Calculated properties

Within PET-OMAD-S (machine-learned potential), CaCdO2 (space group P4/mmm) is found to have an atomic volume of 13.2 Å³/atom.

β-AgLi (space group Pm-3m, #221) was studied in PET-OMAD-S (machine-learned potential), where its atomic volume equals 15.0 Å³/atom. Experiment gives it a volume of 15.90 Å³/atom (diffraction).

Within LDA (VWN), BaLiAs (space group P-6m2, #187) is found to have a directionally averaged hole effective mass (harmonic mean) of 0.134 m_e.

Within PET-OMAD-S (machine-learned potential), ZnTl2Y3 (space group P-3m1, #164) is found to have an atomic volume of 24.7 Å³/atom.

SnAs (space group I4mm, #107) was studied in DFT (PBEsol), where its phonon-limited basal-plane resistivity at 300 K equals 6.976 uOhm cm, its phonon resistivity ρph parallel to c at T = 300 K equals 44.89 uOhm cm, its λe-ph equals 0.407 and its electronic MFP λe (T = 300 K) equals 12.99 nm. Measurements on SnAs (Fm-3m) find a resistivity of 50 μΩ cm (298 K) and an electron–phonon coupling constant of 0.62 (by McMillan's formula, from transport and heat capacity measurements).

zinc blende ZnSe (space group F-43m, #216) (-1% uniaxial strain along [111]) was studied in HSE06@PBE, where its calculated bandgap energy equals 2.36 eV. As measured, unstrained ZnSe (F-43m) has a band gap of 2.7 eV (bulk).

Within PET-OMAD-S (machine-learned potential), Mo2Ta (space group I4/mmm, #139) is found to have an atomic volume of 16.0 Å³/atom.

Within DFT (PBEsol), InCuAu2 (space group P3m1, #156) (on the lattice of Au2AgIn) is found to have a calculated bandgap energy of 0.00 eV.

NiAs-type SnPt (-2.4% biaxial strain in the (0001) plane) was studied in DFT (PBE), where its atomic volume equals 20.6 Å³/atom. Experimentally, unstrained SnPt (P63/mmc) has a volume of 19.81 Å³/atom (diffraction).

Within PET-OMAD-S (machine-learned potential), rock-salt RbI (space group Fm-3m) (at 1 GPa) is found to have an atomic volume of 44.9 Å³/atom. In experiments on RbI (Fm-3m) at ambient pressure, the volume is 49.21 Å³/atom (diffraction).

Within PET-OMAD-S (machine-learned potential), ZrSb (space group Fm-3m, #225) (remark: without LO-TO splitting) is found to have a highest optical phonon frequency at Γ of 210 1/cm.

vacancy-ordered double perovskite Cs2GeCl6 (on the lattice of Cs2SnCl6) was studied in DFT (r2SCAN), where its ⟨dNN⟩ equals 2.628 Å and its average of the 6 shortest interatomic distances from the Ge site equals 2.318 Å.

CoZrAs (space group F-43m, #216) was studied in GW (G₀W₀@PBE), where its calculated lowest direct band-gap energy E_dir equals 2.152 eV.

Within DFT (PBEsol), pyrite-type MgTe2 (space group Pa-3) is found to have a directionally averaged hole effective mass (harmonic mean) of 0.596 m_e.

Al2CuPt (space group P2/m, #10) was studied in EAM (force field) (remark: doubtful: it relaxed to a cell whose proportions differ from the given one's by over 8%), where its bulk modulus B0 equals 144 GPa.

Within DFT (PBE), B1 SrSe is found to have an atomic volume of 31.3 Å³/atom. In experiments on SrSe (Fm-3m), the volume is 30.23 Å³/atom (diffraction).